Simulation summary

- cubic CsO4Cl, uniaxial strain ∥ [110]: -1%: PBE volume 22.0 Å³ per atom [observed: unstrained CsO4Cl (F-43m): volume = 21.01 Å³/atom (diffraction)]
- IrPt (P4/mmm): PBEsol density 22.11 g/cm³, mean distance to the nearest neighbour 2.737 Å, lattice constant a 2.746 Å, lattice constant c 3.858 Å, mean distance from the Ir site to its 12 nearest neighbours 2.740 Å
- L12-ordered Fe3Pt: SevenNet-0 (machine-learned potential) volume 13.1 Å³ per atom [observed: volume = 14.49 Å³/atom (diffraction)]
- trigonal ordered ZnSe0.5Te0.5 (P3m1), uniaxial strain ∥ [0001]: +1%: Stillinger-Weber (force field) energy relative to the unstrained cell 0.748 meV/atom, uniaxial stress, positive in tension 0.938 GPa